| Compound | Space group | Case | Theory | Mean atomic volume [Å^3/atom] | lab value |
|---|---|---|---|---|---|
| V2O5 (vanadium pentoxide) | No. 139 | - | WC | 15 | V2O5 (Pmmn): volume = 12.80 Å³/atom (292 K, diffraction) |
| ZrTi2NbSi8 | Pm | -1% uniaxial strain along [100] | DFT-PBE | 15 | - |
| Sc2TiFeO6 (scandium titanium iron oxide) | No. 38 | - | MACE-MPA-0 (machine-learned potential) | 17 | - |
| CdZnS2 | P3m1 | -3.6% uniaxial strain along [0001] | Stillinger-Weber (force field) | 22 | - |